TiUK2O6 [Fm-3m] by r2SCAN → volume per atom 13.4 Å³/atom
BiSrI [P21/m] by r2SCAN+rVV10 → volume per atom 35.3 Å³/atom
TaPt3 [Pmma] by r2SCAN → volume per atom 15.6 Å³/atom [expt.: TaPt3 (Pmmn): volume 15.39 Å³/atom (diffraction)]
La2Te [I4/mmm] by r2SCAN+rVV10 → volume per atom 31.8 Å³/atom
AuHg2SbF6 [R-3] by r2SCAN → volume per atom 15.7 Å³/atom
HgCu2TeI2 [Cmc21] by r2SCAN+rVV10 → volume per atom 29.5 Å³/atom
2H-NbLiSe2 by r2SCAN → volume per atom 18.2 Å³/atom
Al2Pd3La [P6/mmm] by r2SCAN → volume per atom 18.3 Å³/atom